PBE+U predicts that Cs$_2$CoZn$_2$O$_4$ (space group No. 15) has a V/N of 17.5 A^3/atom.
r2SCAN meta-GGA gives LaNbC$_2$ (space group No. 123) (same cell size and shape as ScNbC$_2$) a computed band gap of 0.00 eV.
DFT (PBEsol) predicts that YLaSi$_2$O$_7$ (space group No. 5) has a θ$_D$^el of 450.5 K.
DFT (PBEsol) gives Rb$_2$InAlSe$_4$ (space group No. 121) a lowest zone-center optical phonon frequency (negative if imaginary) of 58.74 1/cm and a relative permittivity ε$_r$ (electronic contribution, averaged over directions) of 5.341.
DFT (PBEsol) gives Nb5C2N3 (space group R-3m) (-1.2% biaxial strain in the (0001) plane) a DOS within ~0.2 eV of E$_F$ of 0.424 states/eV per atom, a ΔE vs. the undeformed cell of 4.987 meV per atom and a mean in-plane stress σ$_∥$ (positive = tensile) of -6.326 GPa.
MACE-MPA-0 (machine-learned potential) gives InGa$_3$As$_4$ (space group No. 8) a θ$_D$^el of 258.8 K.
MS2 predicts that VNbC$_2$ (space group No. 227) has a DOS within ~0.4 eV of E$_F$ of 0.431 states/eV per atom.
DFT (PBEsol) gives NbW (space group Cmmm) (at 12 GPa) a DOS within ~0.2 eV of E$_F$ of 0.563 states/eV per atom.
PBE+D3 gives Al6Te2Se3S (space group Cm) a harmonic mean of the directional hole effective masses of 0.500 mₑ.
DFT (PBEsol) gives HfSiC$_2$ (space group No. 186) a formation energy from the elements of -0.06 eV per atom.
DFT (PBE) gives CdZnSSe (space group P3m1) (-1.2% biaxial strain in the (0001) plane) (remark: without LO-TO splitting) a highest optical phonon frequency at Γ of 285 1/cm.
PET-MAD-S 1.6 (machine-learned potential) predicts that YBi$_2$O$_4$Cl (space group No. 123) has a V/N of 16.7 A^3/atom. In experiments on it, the volume is 16.46 Å³/atom (diffraction).
DFT (PBE) gives a two-dimensional (2D) nanosheet of In$_3$Al$_2$GaSe$_6$ (remark: doubtful) an electron affinity (EA) of 4.50 eV.
r2SCAN meta-GGA predicts that CoPt$_2$Ni (space group No. 25) has a magnetic moment per atom of 0.91 μB/atom.
GFN1-xTB (tight binding) predicts that beta-tin (space group No. 141) (under biaxial strain of +2% in the (001) plane, other dimensions fixed) (remark: without LO-TO splitting) has a highest optical phonon frequency at Γ of 192 1/cm. In the lab, Sn (β-Sn, I41/amd) shows a highest zone-centre phonon of 126.6 cm⁻¹ (Γ5 mode, zero-pressure value of fit to pressure data, Raman spectroscopy).
DFT (PBEsol) gives Ge$_5$Sn$_7$ (space group No. 8) a crystallographic density D$_x$ of 5.583 g/cc, an average nearest-neighbor distance of 2.615 angstrom, an a of 22.66 angstrom, a lattice constant b of 4.355 angstrom, a c-axis lattice parameter of 7.197 angstrom and a ∠(a, c) of the conventional cell of 90.05 deg.
DFT (PBE) gives TiSi$_2$O$_6$ (space group No. 21) (under biaxial strain of +1.5% in the (001) plane, other dimensions fixed) (remark: doubtful) a harmonic mean of the directional hole effective masses of 2.265 mₑ.
mBJ gives Pb$_3$Ti$_2$SnO$_9$ (space group No. 8) a computed lowest direct bandgap of 2.918 eV.
DFT (PBEsol) gives a two-dimensional (2D) nanosheet of HfZrSe$_3$Te an electron work function of 5.03 eV.
GLLB-SC gives Si$_2$GeO$_6$ (space group No. 21) (under biaxial strain of +2% in the (001) plane, other dimensions fixed) a computed lowest direct bandgap of 7.871 eV.
DFT (PBE) gives a two-dimensional (2D) nanosheet of VSSe (same cell size and shape as MoSSe) an average nearest-neighbor distance of 2.407 angstrom, a vertical distance between the top and bottom atoms of 3.088 angstrom and a V-site bond length averaged over the 6 nearest neighbours of 2.432 angstrom.
DFT-LDA predicts that KLaTi$_2$O$_6$ (space group No. 123) (uniaxial strain ε = -3% along [100]) has a ΔE vs. the undeformed cell of 11.14 meV per atom and an axial stress under uniaxial loading (tensile positive) of -10.33 GPa.
CHGNet 0.3.0 (machine-learned potential) gives Fe3TlTe3 (space group P63/m) (+0.8% uniaxial strain along [0001]) a V/N of 24.0 A^3/atom. Experimentally, unstrained Fe3TlTe3 (P63/m) has a volume of 22.84 Å³/atom (diffraction).
DFT (PBEsol) gives zincblende SiGe a Voigt–Reuss–Hill shear modulus of 53.66 GPa, a Hill-averaged Young's modulus of 130.5 GPa, a c$_{11}$ of 130.0 GPa, a c$_{12}$ of 49.89 GPa and a c$_{44}$ of 65.29 GPa.